Calculated properties

At the GGA-PBEsol level, hexagonal Ni6Pt2LaCaB2 (P6/mmm, No. 191) shows a volume of 13.2 Å3/atom.
Experiment gives Pt3V (I4/mmm) a volume of 14.58 Å³/atom (diffraction). According to GGA-PBEsol, D022 Pt3V has a volume of 14.4 Å3/atom.
At the r²SCAN level, tetragonal CuMnYSb2 (I-4m2, No. 119) (remark: not the ground state; doubtful) shows a volume of 22.3 Å3/atom.
At the PBEsol+D3(BJ) level, tetragonal Cu2SrSe4 (I4_1/a, No. 88) shows a volume of 22.8 Å3/atom.
At the GGA-PBEsol level, LaCuSb (P63/mmc) shows a volume of 23.8 Å3/atom.
At the rev-vdW-DF2 level, rhombohedral PtAs2O2 (R-3m, No. 166) shows a volume of 16.4 Å3/atom.
As measured, unstrained Ti (P63/mmc) has a volume of 17.64 Å³/atom (diffraction). At the r²SCAN level, hexagonal Ti (P6/mmm, No. 191) (+1% uniaxial strain along [0001]) shows a volume of 17.1 Å3/atom.
At the WC level, cubic NiPdScMg (F-43m, No. 216) shows a volume of 15.6 Å3/atom.